Simulation summary

[r²SCAN] AsAuKRb [Ama2]: theoretical largest Eg near the Fermi energy = 1.278 eV, theoretical gap between the highest occupied and lowest unoccupied levels = 1.278 eV
[HSE] LaBS3 [C2/m], Zn substituting for B, 1 in 8: theoretical largest Eg near the Fermi energy = 2.599 eV, theoretical gap between the highest occupied and lowest unoccupied levels = 0.000 eV [experiment: undoped LaBS3 (Pna21): band gap 2.9 eV (powder, diffuse reflectance)]